Calculated properties

## Cs2 Ni1 O2 (space group I4/mmm), -1.6% biaxial strain in the (001) plane
SevenNet-l3i5+D3(BJ) (machine-learned potential) results
atomic volume: 25.8 A^3/atom

## O9 Pb3 Ru2 Sn1 (space group P4/mmm)
DFT-HSE06 results
magnetic moment per atom: 0.27 Bohr magnetons per atom

## Ge2 Pb1 (space group P-6m2)
PET-MAD-S 1.6 (machine-learned potential) results
remark: without LO-TO splitting
highest Γ-point phonon frequency: 250 cm^-1

## Ba2 Nb1 O6 Ru1 (space group P4/mmm)
DFT-PBEsol results
mean density of states in a window of roughly ±0.2 eV centred on EF: 0.326 states/eV per atom
spin polarization near the Fermi level: -13.25 %
largest atomic spin magnetic moment: 0.724 μ_B

## Mo1 O5 W1 (space group I4mm)
DFT-PBE results
D_calc: 4.739 g cm⁻³
mean NN distance: 1.882 angstrom
a-axis lattice constant: 5.265 angstrom
length of lattice vector c: 9.098 angstrom
average nearest-neighbor distance at the 5-coordinate Mo site: 1.904 angstrom

## ordered Ga0.625Al0.375Te (space group P3m1)
DFT-r2SCAN results
effective mass of electrons: 0.32 m_0

## Ge3 Ni3 Ru1 Si1 (space group Pm), +2.4% biaxial strain in the (001) plane
DFT-PBEsol results
atomic volume: 13.5 A^3/atom

## Co1 Ti2 (space group Fm-3m)
DFT-PBE results
compression modulus: 131 GPa

## In4P3As (space group Cm)
AM05 results
orientationally averaged effective hole mass (harmonic average): 0.071 m_0

## F2 H2 Li1 Lu1 (space group R3m), at 8 GPa
DFT-PBEsol results
a-axis lattice constant: 3.580 angstrom
length of lattice vector c: 16.32 angstrom
D_calc: 6.105 g cm⁻³
mean NN distance: 2.082 angstrom
mean first-shell distance at the Lu site: 2.032 angstrom

## silica (SiO2) (space group C2221), -4.5% biaxial strain in the (100) plane
DFT-PBEsol results
calculated minimum direct band gap: 5.679 eV
measured: unstrained SiO2 (P42/mnm): optical gap 8.75 eV (single crystal, 290 K, optical absorption threshold)

## selenium (Se) (space group P3121), +2.4% shear strain between [0001] and [11-20]
MACE-MPA-0+D3(BJ) (machine-learned potential) results
remark: doubtful: it relaxed to a cell whose proportions differ from the given one's by over 8%; without LO-TO splitting
highest Γ-point phonon frequency: 206 cm^-1
measured: unstrained Se (P3221): highest zone-centre phonon 237 cm⁻¹ (Raman-active A1 mode)